Calculated properties

Formula  Symmetry  System  Method  Remark  Calculated smallest direct gap [eV]  experimental value
silver bromide  Fm-3m  using the AgCl cell parameters  GFN1-xTB (tight binding)  -  3.463  unstrained AgBr (phase not stated): smallest direct gap 4.44 eV (4.2 K, exciton peak plus binding energy, optical absorption)
rutile tin dioxide  P42/mnm  at 4 GPa  LDA  -  1.060  SnO2 (P42/mnm): band gap 3.6 eV (n-type)
Hg1 O2 Sr1  R-3m  ε_biax = -1.5% in the (0001) plane  r²SCAN  -  3.272  -
rock salt strontium sulfide  Fm-3m  at 3 GPa  GGA-PBEsol  -  2.637  SrS (NaCl structure, Fm-3m) at ambient pressure: smallest direct gap 4.83 eV (2 K, at X)
cesium zirconium chloride  Fm-3m  -  HSE06@PBE  -  5.374  Cs2ZrCl6 (Fm-3m): optical gap 4.77 eV (nanostructure, UV-visible absorption onset)
NbN  I41md  -  GGA-PBEsol  -  0.640  -
3C-SiC  F-43m  +0.5% biaxial strain in the (001) plane  PBE+D3(BJ)  -  4.768  unstrained SiC (3C, F-43m): smallest direct gap 6.0 eV (298 K)
w-aluminum nitride  -  at 5 GPa  AM05  -  4.446  AlN (wurtzite, P63mc) at ambient pressure: band gap 6.2 eV (300 K, direct)
zinc telluride  F-43m  -1.5% biaxial strain parallel to (110), zero out-of-plane strain  HSE06  -  2.388  unstrained ZnTe (F-43m): band gap 2.26 eV (298 K)
zinc blende gallium phosphide  -  -  GGA-PBE  -  1.558  smallest direct gap 2.78 eV (zincblende, 300 K)
B1 lithium chloride  -  ε_biax = +2.4% in the (001) plane  r²SCAN  -  7.149  unstrained LiCl (NaCl structure, Fm-3m): band gap 9.4 eV
Al2 As2 In1 P1  P3m1  -  WC  -  0.890  -
rutile-type silica  -  -  AM05  -  5.229  optical gap 8.75 eV (single crystal, 290 K, optical absorption threshold)
Cd2 Mg1 S2 Se1  I-4m2  -  GLLB-SC  -  2.787  -
zinc-blende CdTe  F-43m  +2.25% biaxial strain in the (111) plane, other dimensions held  HSE06  -  1.195  unstrained CdTe (sphalerite, F-43m): band gap 1.5 eV (at Γ)
wurtzite ZnO  P63mc  -  revTPSS  -  0.685  band gap 3.44 eV (wurtzite, direct, low temperature)
B1 Li1 O4 Pb1  I-4  using the LiBGeO4 cell parameters  GGA-PBEsol  -  2.026  -
antifluorite lithium selenide  -  uniaxial strain ∥ [001]: +1.6%, transverse dimensions constant  GGA-PBEsol  -  3.270  -
lithium oxide  Fm-3m  at 5 GPa  PBE0@PBE  -  8.232  -
BAlP2  P3m1  -  GW (G₀W₀@PBE)  -  2.046  -
Hg1 S1 Te1 Zn1  R3m  -  r²SCAN  doubtful: the gap is so narrow that the bands may be crossed or inverted  0.072  -
zinc silicon nitride  R3m  ε_biax = -1.5% in the (0001) plane  HSE06@PBE  -  2.342  -
half-Heusler VFeSb  -  -  LDA  -  0.881  -
boron nitride  F-43m  ε_biax = -0.5% in the (001) plane  PBE0  -  11.30  BN (hexagonal layered, P63/mmc): smallest direct gap 6.36 eV (film, 300 K, photocurrent excitation spectroscopy)